Computed values

SnGeI4 (space group P21/m) by rev-vdW-DF2 -> formation energy -0.39 eV/atom
GaCuPdRh (space group F-43m) by PBEsol -> formation energy -0.47 eV/atom
NbOCl3·H2O (space group P21/m) by r2SCAN -> formation energy -1.62 eV/atom
PtBaSi (space group P63/mmc) by r2SCAN -> formation energy -0.90 eV/atom
LuBeF5 (space group C2/c) by r2SCAN -> formation energy -3.96 eV/atom
BaH5SB (space group Cm) by r2SCAN -> formation energy -0.65 eV/atom
LaH3F6 (space group Pm-3) by HSE06 -> formation energy -2.72 eV/atom
ZrTa3C4 (space group P4/mmm) by PBE -> formation energy -0.66 eV/atom
La2CBr2 (space group R-3m) by rev-vdW-DF2 -> formation energy -1.21 eV/atom
LaY4Pd3 (space group P4/mmm) by r2SCAN -> formation energy -0.64 eV/atom
YSc3Cu2 (space group P4/mmm) by r2SCAN -> formation energy -0.13 eV/atom
CeNaCs2Cl6 (space group Fm-3m) by r²SCAN+rVV10 -> formation energy -2.50 eV/atom; vs observed: formation enthalpy = -2389 kJ/mol, or -2.476 eV/atom (ideal cryolite (elpasolite), cubic, single crystal, 298 K, solution calorimetry with thermochemical cycle)
Li3Pd2Bi2 (space group P-4m2) by r2SCAN -> formation energy -0.50 eV/atom
SnNa2TeO6 (space group R-3) by HSE06 -> formation energy -1.46 eV/atom
Bi2ICl (space group C2/m) by r²SCAN+rVV10 -> formation energy -0.56 eV/atom
Pb2BaCl6 (space group P-62m) by vdW-DF-cx -> formation energy -1.77 eV/atom
ScCO3(OH) (space group P-1) by r²SCAN+D4 -> formation energy -2.17 eV/atom
HgIn2Se4 (mercury indium selenide) (space group Pc) by r²SCAN+rVV10 -> formation energy -0.57 eV/atom
Cs2HfO3 (space group Cmcm) by r2SCAN -> formation energy -2.70 eV/atom
W3HfN (space group P4/nmm) by r2SCAN -> formation energy -0.71 eV/atom
ZrCu2Na2S4 (space group C2/m) by r²SCAN+rVV10 -> formation energy -1.23 eV/atom
SnPO3F (stannous monofluorophosphate) (space group P1) by PBEsol -> formation energy -2.10 eV/atom
TaLiO2 (space group R3m) by r2SCAN -> formation energy -2.56 eV/atom
Al2WNb5Zr4 (space group Amm2) by r2SCAN -> formation energy -0.15 eV/atom
AuRb2Sb (space group Cmcm) by r²SCAN+rVV10 -> formation energy -0.58 eV/atom
Lu2AgCuTe4 (space group P3m1) by r²SCAN+rVV10 -> formation energy -0.95 eV/atom
WLiO3F (space group C2/m) by r²SCAN+rVV10 -> formation energy -2.56 eV/atom
TeSe (space group P3121) by optB86b-vdW -> formation energy -0.02 eV/atom
BiBaLi (space group Pnma) by r²SCAN+rVV10 -> formation energy -1.03 eV/atom
Li3N6Cl (space group C2/m) by r²SCAN+rVV10 -> formation energy -0.58 eV/atom
NiZn2O4 (space group Cmmm) by r2SCAN -> formation energy -1.30 eV/atom
TiAlRbO4 (space group Cm) by r2SCAN -> formation energy -3.05 eV/atom